formula	space group	system	theory	remark	result	experiment
zinc-blende CdS	F-43m	+1.5% biaxial strain in the (111) plane, other dimensions held	PBE	doubtful	average high-frequency dielectric constant 6.325; n$_{avg}$ (long-wavelength limit, mean over directions) 2.515	unstrained CdS (hawleyite, F-43m): refractive index = 2.5 (at 589 nm); unstrained CdS (zincblende, F-43m): electronic permittivity = 5.27
InGaS2	P-6m2	-	PBE+D3(BJ)	doubtful	average high-frequency dielectric constant 6.923; n$_{avg}$ (long-wavelength limit, mean over directions) 2.631	-
Rb$_{2}$AuCuO$_{2}$ (rubidium gold copper oxide)	C2/m, monoclinic	-	PBEsol	doubtful	average high-frequency dielectric constant 4.166; n$_{avg}$ (long-wavelength limit, mean over directions) 2.041	-
ordered Ga$_{0.5}$Al$_{0.5}$P	Pmc2$_{1}$, orthorhombic	+2.4% uniaxial strain along [001]	r2SCAN	-	average high-frequency dielectric constant 8.342; n$_{avg}$ (long-wavelength limit, mean over directions) 2.888	-
Cs2ZrI6	Fm-3m	+1.6% biaxial strain in the (001) plane, other dimensions held	PBEsol	-	average high-frequency dielectric constant 4.570; n$_{avg}$ (long-wavelength limit, mean over directions) 2.138	-
rock-salt KCl	Fm-3m	-	PBE+D3(BJ)	-	average high-frequency dielectric constant 2.347; n$_{avg}$ (long-wavelength limit, mean over directions) 1.532; optical birefringence (extraordinary minus ordinary) 0.000	electronic permittivity = 2.13 (NaCl structure, square of refractive index), refractive index = 1.472 (at 3800 nm)
InBN2	P3m1	at 6 GPa	PBE	doubtful	average high-frequency dielectric constant 8.222	-
Se2S	C2	-3% biaxial strain in the (001) plane	PBE+D3(BJ)	doubtful	average high-frequency dielectric constant 16.54; n$_{avg}$ (long-wavelength limit, mean over directions) 4.067	-
Ba$_{2}$FN	P$\bar{3}$m1, trigonal	+4.5% biaxial strain in the (0001) plane, other dimensions held	PBE	-	average high-frequency dielectric constant 5.676; n$_{avg}$ (long-wavelength limit, mean over directions) 2.382; lowest Γ-point phonon frequency excluding acoustic modes (imaginary reported as negative) 10.98 cm⁻¹	-
YCu$_{2}$GaO$_{4}$ (yttrium copper gallium oxide)	P$\bar{3}$m1, trigonal	on the lattice of ScCu2GaO4	PBEsol	-	average high-frequency dielectric constant 5.961; n$_{avg}$ (long-wavelength limit, mean over directions) 2.441	-
ScInN2	R-3m	-	AM05	-	average high-frequency dielectric constant 9.316	-
rh-In$_{2}$O$_{3}$	-	+3% shear strain between [1-100] and [0001]	PBEsol	doubtful	average high-frequency dielectric constant 5.157; n$_{avg}$ (long-wavelength limit, mean over directions) 2.271	unstrained In2O3 (Ia-3): electronic permittivity = 4.08 (single crystal); unstrained In2O3 (cubic, Ia-3): refractive index = 2.093 (at 589 nm)
rutile GeO2	P42/mnm	+1% biaxial strain in the (001) plane	PBE	doubtful	average high-frequency dielectric constant 4.608; n$_{avg}$ (long-wavelength limit, mean over directions) 2.147	unstrained GeO2 (P42/mnm): electronic permittivity = 4.1 (in the basal plane); unstrained GeO2 (tetragonal, rutile, P42/mnm): refractive index = 2.05
K4ZnP2	R-3m	-0.5% biaxial strain in the (0001) plane	PBEsol	doubtful	average high-frequency dielectric constant 4.725; n$_{avg}$ (long-wavelength limit, mean over directions) 2.174	-
NaCu$_{3}$O$_{2}$ (sodium copper oxide)	R$\bar{3}$m, rhombohedral	-	PBEsol	doubtful	average high-frequency dielectric constant 5.983; n$_{avg}$ (long-wavelength limit, mean over directions) 2.446	-
YSc$_{2}$InN$_{4}$ (yttrium scandium indium nitride)	P2/m, monoclinic	+1% uniaxial strain along [001]	PBE	doubtful	average high-frequency dielectric constant 10.19; n$_{avg}$ (long-wavelength limit, mean over directions) 3.193	-